ScTe [#194], ε_biax = -0.75% in the (101̄0) plane by PBEsol -> V/N 24.1 A^3/atom; vs experimental value: unstrained ScTe (P63/mmc): volume = 24.71 Å³/atom (293 K, diffraction)
HfCuIr₂Co₂Al₂ [#115], ε_biax = +1.5% in the (001) plane by PET-OMAD-S (machine-learned potential) -> V/N 13.4 A^3/atom
VFeCoGe [P4mm] by r²SCAN -> V/N 12.0 A^3/atom
Rh₅Cu₃ [#65] by HSE12s -> V/N 13.0 A^3/atom
Sr₂Ni₆Sn [#12] by r²SCAN -> V/N 16.8 A^3/atom
K₂NbVS₄ [#187] by SevenNet-l3i5 (machine-learned potential) -> V/N 20.0 A^3/atom
PbBeSTe [#160], under 0.5 GPa pressure by MACE-MPA-0 (machine-learned potential) -> V/N 24.3 A^3/atom
AuTaF₆ [#148] by r²SCAN -> V/N 16.0 A^3/atom
Pb₅Sn₂Se₇ [#71], Immm ordering, 29% unlike pairs by r²SCAN -> V/N 28.9 A^3/atom
BaSrTiRuO₆ [#216] by PET-OMat-S (machine-learned potential) -> V/N 12.7 A^3/atom
thortveitite-type Sc₂Ge₂O₇ [#12], under 6 GPa pressure by r²SCAN -> V/N 12.1 A^3/atom
InBPSb [#156] by SCAN -> V/N 21.6 A^3/atom